Computed values

formula  space group  case  expt.  theory  remark  result
tetragonal scheelite BVO  -  -  BiVO4 (Pbcn): volume = 13.51 Å³/atom (diffraction)  r2SCAN  -  cell volume per atom 13 A^3/atom
NaLi₂BiBr₆  R3  -  -  r2SCAN  without LO-TO splitting  maximum zone-center phonon frequency (no LO-TO splitting) 232 1/cm
HgSnSbBi  R3m  -  -  PBEsol  -  B0 40 GPa
BaNbSbO₆  Cm  -  -  LDA  -  E_f -2.7 eV/atom
LaAgCu4  F-43m  -  -  r2SCAN+SOC  -  near-Fermi-level density of states (DOS, window half-width ≈ 0.2 eV) 0.508 states/eV per atom
BaZn₂GeAl  I4mm  -  -  SevenNet-0 (machine-learned potential)  doubtful: it relaxed to a cell whose proportions differ from the given one's by over 8%  E_f -0.4 eV/atom
ZrSeTe  C2/m  uniaxial strain ∥ [100]: +0.8%  -  LDA  -  calculated bandgap energy 0.0 eV
GaAl₄As₂N₃  C2  -  -  r2SCAN  -  mass per unit volume 4.242 g/cm³; mean nearest-neighbour (NN) spacing 2.024 Å; a-axis length 10.73 Å; lattice constant b 4.872 Å; lattice constant c 7.699 Å; interaxial angle β in the conventional cell 134.0 deg
V4CN3  Cmm2  -  -  PET-OMat-S (machine-learned potential)  -  E_f -1.0 eV/atom
magnesium orthogermanate  P3̄m1  -  Mg2GeO4 (Fd-3m): volume = 10.01 Å³/atom (diffraction)  rigid-ion Morse (force field)  -  cell volume per atom 11 A^3/atom
Ti₃Cu₂  I4/mmm  under 2 GPa  -  r2SCAN  -  a-axis length 3.065 Å; lattice constant c 15.46 Å; mass per unit volume 6.192 g/cm³; mean nearest-neighbour (NN) spacing 2.610 Å; shortest Cu–neighbor distance in the first coordination shell 2.517 Å; longest Cu bond length in the first coordination shell 3.223 Å
Cs5CuO2Te  P4/mmm  -  -  GAM  without LO-TO splitting  maximum zone-center phonon frequency (no LO-TO splitting) 543 1/cm
vacancy-ordered double perovskite Rb2TiCl6  Fm-3m  -  -  HSE06  -  calculated Eg^dir 3.519 eV
CuGaSnSe₄  I4̄  in the CuAlSnSe₄ lattice  unstrained CuGaSnSe4 (tetragonal): band gap = 1.42 eV  DD-RSH-CAM  -  calculated bandgap energy 1.7 eV
SrYZn  I4/mmm  -  -  BEEF-vdW  -  E_f -0.1 eV/atom
FeCd₃Se₄  P4̄2m  -  -  PBEsol  -  cell volume per atom 26 A^3/atom
chalcopyrite zinc tin arsenide  -  -  formation enthalpy = -58.6 kJ/mol  PBEsol  -  E_f -0.2 eV/atom
IrPt₂Al₂  C2/m  -  -  r2SCAN  -  near-Fermi-level density of states (DOS, window half-width ≈ 0.4 eV) 0.227 states/eV per atom; ω_max(Γ) of the simulation cell 410.4 1/cm
RbNaAu₄P₂  I4̄  -  -  PBEsol  -  cell volume per atom 29 A^3/atom
KLaSTe  R3m  -  -  PBEsol  -  elastic constant C13 19.99 GPa; elastic constant C33 45.69 GPa; elastic constant C44 19.19 GPa; VRH Poisson's ratio 0.256; longitudinal wave speed cL in a polycrystal 3.678 km s⁻¹; polycrystalline transverse sound velocity 2.106 km s⁻¹
lithium iodide  P3̄m1  uniaxial strain ∥ [11̄00]: +0.5%  LiI (Fm-3m): highest zone-centre phonon = 144 cm⁻¹ (film, far-infrared transmission)  vdW-DF2  without LO-TO splitting  maximum zone-center phonon frequency (no LO-TO splitting) 276 1/cm
InGeS₃  C2/m  -2% (001) biaxial strain  -  rVV10  -  lowest zone-centre optic mode frequency (negative when imaginary) 28.78 1/cm
LuAlTa₂O₈  Imm2  -  -  HSE06  -  calculated Eg^dir 4.495 eV; directionally averaged hole effective mass (harmonic mean) 2.183 mₑ; arithmetic mean of the Voigt and Reuss shear moduli 100.4 GPa; VRH-averaged elastic modulus E 260.9 GPa; VRH Poisson's ratio 0.299; longitudinal wave speed cL in a polycrystal 6.497 km s⁻¹
InAl₄N₂P₃  R3m  +1% (101̄0) biaxial strain  -  HISS+SOC  -  calculated Eg^dir 0.961 eV; energy relative to the unstrained structure 2.397 meV atom⁻¹; half-trace of the in-plane stress tensor (compression negative) 2.279 GPa